First-principles data

compound & symmetry & system & lab value & method & remark & result \\
\hline
Be2HgZnSe4 & Cm & - & - & TASK & - & theoretical smallest direct gap 2.226 eV \\
MgCdSeTe & No. 9 & (010) slab, 17.6 Å slab & - & DFT-HSE06 & - & theoretical smallest direct gap 2.580 eV \\
Si₂CGe & No. 42 & (110) slab, 9.7 Å slab & - & DFT-PBEsol & - & theoretical smallest direct gap 0.360 eV \\
KNaZnSe₂ & - & (001)-oriented slab, around 8 Å in thickness, indices relative to the ordered structure's axes, outermost Se exchanged for O & - & HISS & - & theoretical smallest direct gap 3.128 eV \\
Ga₂AlNP₂ & No. 119 & - & - & DFT-PBEsol & - & theoretical smallest direct gap 0.606 eV \\
SnSeTe & No. 62 & (010) slab, 6.0 Å slab & - & WC & - & theoretical smallest direct gap 0.618 eV \\
Ga2Ti2O7 & P21/c & (010) surface, 4.9 Å film & - & DFT-HSE06 & - & theoretical smallest direct gap 4.617 eV \\
ZnWN₂ & No. 194 & - & - & mBEEF & - & theoretical smallest direct gap 1.726 eV \\
CuGa₂AsSe₂ & No. 36 & (010) slab, 10.3 Å slab & - & PBEsol+D3(BJ) & - & theoretical smallest direct gap 0.807 eV \\
K₂LiInAs₂ & No. 64 & (110) slab, 14.8 Å slab & - & HSE12s & - & theoretical smallest direct gap 1.307 eV \\
Cs₂Li₃At₅ & No. 12 & - & - & DFT-HSE06 & - & theoretical smallest direct gap 3.712 eV \\
LiLa2TaO6 & R-3 & (11-20) surface, 5.7 Å film & - & HISS+SOC & - & theoretical smallest direct gap 5.800 eV \\
NaRaIrH₆ & No. 216 & (110) slab, 5.6 Å slab & - & DFT-PBEsol & - & theoretical smallest direct gap 3.271 eV \\
CdHgSeTe & No. 26 & - & - & DFT-HSE06 & - & theoretical smallest direct gap 0.656 eV \\
MgAl₂Se₄ & No. 166 & two-dimensional structure, 2-layer & - & HSE03+SOC & - & theoretical smallest direct gap 1.890 eV; hole mass (harmonic mean over directions) 0.493 m_e \\
MgLaCuP₂ & No. 156 & (112̄0) slab, 6.2 Å slab & - & GW (G0W0 from r²SCAN) & - & theoretical smallest direct gap 1.490 eV \\
Ag₂PbBr₄ & No. 12 & (110) slab, 8.5 Å slab & - & SG4 & - & theoretical smallest direct gap 2.676 eV \\
MgPb₄S₂Se₃ & No. 160 & (112̄0) slab, 4.2 Å slab & - & HISS+SOC & doubtful: the cells may differ in a second way, such as a distortion that only some of them made, so their differences needn't come from the stated change & theoretical smallest direct gap 2.538 eV \\
AgBSe2 & I-42d & (110) surface, 8.0 Å film & - & DFT-PBEsol & - & theoretical smallest direct gap 1.588 eV \\
pyrite-type PbO₂ & - & (110) slab, 3.8 Å slab & - & HSE12s & - & theoretical smallest direct gap 2.061 eV \\
Tl₂ZrBr₆ & - & (001)-oriented slab, slab thickness of about 12 Å, surface indexed in the ordered cell & - & DFT (LDA) & - & theoretical smallest direct gap 2.419 eV \\
Sr₂CdPAs & No. 36 & (100) slab, 8.7 Å slab & - & DFT-HSE06 & - & theoretical smallest direct gap 0.965 eV \\
Tl₄InBr₅ & No. 87 & (110) slab, 22.0 Å slab & - & DFT-r2SCAN & - & theoretical smallest direct gap 2.212 eV \\
BaAl₂S₄ & No. 125 & - & BaAl2S4 (cubic, Pa-3): band gap = 4.1 eV & HISS+SOC & - & theoretical smallest direct gap 5.402 eV; hole mass (harmonic mean over directions) 0.866 m_e \\
Na₃Sr₃Sb₂Bi & No. 189 & (101̄0) slab, 14.2 Å slab & - & HSEsol+SOC & - & theoretical smallest direct gap 0.616 eV \\
Ba₂NH & No. 164 & (112̄0) slab, 3.9 Å slab & - & DFT-HSE06 & - & theoretical smallest direct gap 1.278 eV \\
Zn₄SSe₃ & No. 8 & (010) slab, 7.9 Å slab & - & DFT-PBEsol & - & theoretical smallest direct gap 2.040 eV \\
TiO₂ & No. 62 & (001) slab, 13.6 Å slab & bulk TiO2 (anatase, I41/amd): smallest direct gap = 3.5 eV & HSEsol & - & theoretical smallest direct gap 4.225 eV \\
Y₂PbTe₄ & No. 12 & (001) slab, 6.8 Å slab & - & HSE12+SOC & - & theoretical smallest direct gap 0.955 eV \\
AgF₂H & No. 166 & (112̄0) slab, 5.5 Å slab & - & revTPSS & - & theoretical smallest direct gap 2.171 eV \\
Ca2CdAs2 & Cmc21 & (110) surface, 12.4 Å film & bulk Ca2CdAs2 (Cmc21): band gap = 1.0 eV (UV/vis absorption) & DFT-HSE06 & - & theoretical smallest direct gap 1.227 eV \\
Cd₂SeTe & No. 31 & (010) slab, 8.9 Å slab & - & BLYP & - & theoretical smallest direct gap 1.270 eV \\